First-principles data

Q: What does r2SCAN+rVV10 give for CuNbO3F [P-1]?
A: The mean atomic volume is 12 Å^3/atom.
Measurements on it find a volume of 12.44 Å³/atom (diffraction).

Q: What does r²SCAN give for ZrAgBe [Cmcm]?
A: The mean atomic volume is 16 Å^3/atom.

Task: estimate the r2SCAN+U result for CaNiTeO6 [P312].
Answer: mean atomic volume 12 Å^3/atom

Q: What does GGA-PBEsol give for Nb<sub>3</sub>AsTe<sub>3</sub> [P6<sub>3</sub>/m]?
A: The mean atomic volume is 23 Å^3/atom.

Q: What does r²SCAN give for In3GaP4 [I-42m]?
A: The mean atomic volume is 24 Å^3/atom.

Q: What does r2SCANh give for SrMg<sub>7</sub>Zn<sub>4</sub>O<sub>12</sub> [P3m1]?
A: The mean atomic volume is 10 Å^3/atom.

Task: estimate the r2SCAN+rVV10 result for La<sub>10</sub>Sn<sub>4</sub>O<sub>3</sub> [I4/mmm].
Answer: mean atomic volume 27 Å^3/atom

Task: estimate the GGA-PBEsol result for Zr4AlN2 [Cmcm].
Answer: mean atomic volume 15 Å^3/atom

Q: What does HSE06 give for Pb7Ni8GeI8O48 [P1]?
A: The mean atomic volume is 14 Å^3/atom.

Task: estimate the r2SCAN+rVV10 result for Ag<sub>2</sub>CdSiS<sub>4</sub> [I-42m].
Answer: mean atomic volume 22 Å^3/atom

Task: estimate the r2SCAN+rVV10 result for BaIn2Sb4 [Pnma].
Answer: mean atomic volume 33 Å^3/atom

Task: estimate the r2SCANh result for PtCd<sub>7</sub>Si<sub>8</sub>As<sub>4</sub>P<sub>12</sub> [P1].
Answer: mean atomic volume 21 Å^3/atom

Q: What does r²SCAN give for Ba<sub>8</sub>Sr<sub>2</sub>PdAu<sub>3</sub>O<sub>16</sub> [P-4m2]?
A: The mean atomic volume is 17 Å^3/atom.

Q: What does r²SCAN give for LaNi<sub>2</sub>P<sub>2</sub> [I4/mmm] (spin polarization neglected)?
A: The mean atomic volume is 16 Å^3/atom.
When LaNi2P2 (I4/mmm) is measured, the volume is 15.47 Å³/atom (diffraction).

Task: estimate the r²SCAN result for LaNb<sub>4</sub>O<sub>6</sub> [P4/mmm].
Answer: mean atomic volume 13 Å^3/atom

Q: What does HSEsol give for Cs<sub>16</sub>Ag<sub>7</sub>SrNd<sub>8</sub>Br<sub>48</sub> [Fm-3m]?
A: The mean atomic volume is 37 Å^3/atom.